DFT results

trigonal C5 Mo1 Si3 Ta1 (P3m1, No. 156) / PET-MAD-S 1.6 (machine-learned potential) / heat of formation -0.04 eV per atom
monoclinic C4H3N3 (Pc, No. 7), +4.5% [001] uniaxial strain / HSE06+D3 (remark: doubtful: two programs disagree under rVV10) / b 3.782 Å [experiment: C4H3N3 (Pc): a = 5.723, b = 3.696, c = 10.244 Å (158 K, on the paper's own axes)]
monoclinic Mg4 S1 Se2 Te1 (C2, No. 5) / r2SCAN / effective mass of electrons 0.25 m_e
cubic K2SnI6 / SCAN / computed E_gap 0.25 eV
monoclinic Al1 Bi1 S1 (C2/m, No. 12) / r2SCAN+rVV10 (remark: doubtful: it includes the strain energy of another functional's geometry) / heat of formation -0.63 eV per atom
monoclinic Cs4 Ir1 S4 (C2/m, No. 12), +1.5% [100] uniaxial strain / HSE06 (remark: not the ground state) / net spin moment 0.33 μ_B/atom
hexagonal Cu1 La3 S7 Zr1 (P63, No. 173) / PET-OMat-S (machine-learned potential) / Voigt–Reuss–Hill shear modulus 8.16 GPa / E_VRH 23.26 GPa / c11 68.14 GPa / c12 44.11 GPa / c13 45.25 GPa / c33 63.53 GPa
hexagonal Al2 P6 Sc1 (P6/mmm, No. 191) / vdW-DF3-opt2 / computed E_gap 0.00 eV
Au2HgSnSSe3 (Cm), on the lattice of Ag2HgSnSSe3 / PBEsol / computed E_gap 0.00 eV
hexagonal Cu1 Ge2 Mg4 Pd1 (P-6m2, No. 187) / r2SCAN / cell parameter a 4.333 Å / cell length c 8.698 Å / mass density 4.844 g/cm3 / nearest-neighbor distance averaged over all atoms 2.685 Å / shortest Pd–neighbor distance in the first coordination shell 2.501 Å / distance from Pd to its farthest first-shell neighbor 2.501 Å
rhombohedral La2 Li1 Nb1 O6 (R3, No. 146) / BEEF-vdW (remark: doubtful) / effective mass of electrons 2.47 m_e
tetragonal Al1 Mo5 Ta1 Ti1 (I4mm, No. 107) / RPA@r2SCAN / heat of formation -0.06 eV per atom
triclinic C4H4Cl2 (P-1, No. 2), 3 GPa / HSE06+D3 (remark: doubtful) / harmonic average of the effective mass of holes over crystal directions 2.992 m_e
orthorhombic Ni1 Os1 Pt1 Rh1 (Pmmm, No. 47), +3.6% (010) biaxial strain, out-of-plane dimension fixed / r2SCAN / DOS within ~0.2 eV of E_F 1.564 states/eV per atom / mean Fermi velocity ⟨v_F⟩ 2.885 10⁵ m/s / energy difference ΔE with respect to the unstrained lattice 65.00 meV atom⁻¹ / direction-averaged in-plane stress σ_ip (positive for tension) 19.52 GPa
Li3SbS3 (R-3), -2% biaxial strain in the (0001) plane / PBEsol / volume 19.2 Å3/atom
orthorhombic ordered InP0.875As0.125 (Fmm2, No. 42) / GFN1-xTB (tight binding) / Voigt–Reuss–Hill shear modulus 23.94 GPa / E_VRH 64.05 GPa / Poisson's ratio from the Hill-averaged bulk and shear moduli 0.338 / empirical Vickers hardness estimate 3.615 GPa / v_L (polycrystal) 4.562 km s⁻¹ / transverse elastic wave velocity in the polycrystal 2.260 km s⁻¹